DFT results

Al<sub>2</sub>B<sub>2</sub>N<sub>3</sub>P [Pmm2, #25] (at 0.5 GPa) was studied in rev-vdW-DF2, where its volume equals 12.4 Å³ per atom.

Within r2SCAN meta-GGA, tetragonal Ta<sub>5</sub>Si<sub>3</sub> (+0.8% biaxial strain in the (001) plane) is found to have a density of states within about 0.4 eV of the Fermi level of 0.352 states/eV per atom, an energy relative to the unstrained cell of 2.738 meV/atom and a mean in-plane stress, positive in tension of 3.454 GPa.

InBi [Pmmn] (-3% biaxial strain in the (001) plane) was studied in r2SCAN+D4, where its density of states at the Fermi level equals 0.412 states/eV per atom.

Within DFT (PBE), Nb<sub>3</sub>Mo<sub>3</sub>CoAg [R3, #146] is found to have a density of states within about 0.2 eV of the Fermi level of 1.144 states/eV per atom, a spin polarisation near the Fermi level of 10.47 % and a largest spin moment on one atom of 0.966 μB.

Within HSE06 hybrid DFT, Mn<sub>2</sub>PBr [Cm, #8] (on the lattice of Mn2PCl) is found to have a largest spin moment on one atom of 4.119 μB.

face-centered cubic Ti was studied in revPBE, where its volume equals 17.8 Å³ per atom. As measured, Ti (P63/mmc) has a volume of 17.66 Å³/atom (diffraction).

Within DFT-LDA, Sn<sub>2</sub>Ge<sub>2</sub>SeS<sub>2</sub>Te [Pm, #6] (+1.6% uniaxial strain along [001]) is found to have a mean electron mass of 0.44 electron masses.

GaBi [P4/nmm, #129] was studied in DFT (PBEsol), where its density equals 9.024 g/cm³, its mean distance to the nearest neighbour equals 2.946 Å, its lattice constant a equals 4.670 Å, its lattice constant c equals 4.702 Å and its mean distance from the Ga site to its 12 nearest neighbours equals 3.326 Å.

Within HSE06 hybrid DFT, a two-dimensional structure of WSe<sub>2</sub> is found to have an ionization potential of 5.48 eV.

Within PET-MAD-S 1.6 (machine-learned potential), Al2PAs [P3m1] (+1.2% biaxial strain in the (0001) plane) is found to have an energy relative to the unstrained cell of 3.368 meV/atom and a mean in-plane stress, positive in tension of 2.038 GPa.

Ge<sub>3</sub>Si<sub>3</sub>N<sub>8</sub> [C2, #5] (+1.2% biaxial strain in the (010) plane) was studied in DFT (PBE), where its lattice constant a equals 9.544 Å, its lattice constant b equals 6.603 Å, its lattice constant c equals 6.700 Å, its density equals 4.562 g/cm³, its mean distance to the nearest neighbour equals 1.779 Å and its shortest distance from Ge to its first shell of neighbours equals 1.852 Å.

Within r2SCAN+D3(BJ), gamma-Cu<sub>3</sub>Sn is found to have a calculated band gap of 0.00 eV. When Cu3Sn (phase not stated) is measured, the band gap is 0 eV (a metal, no gap).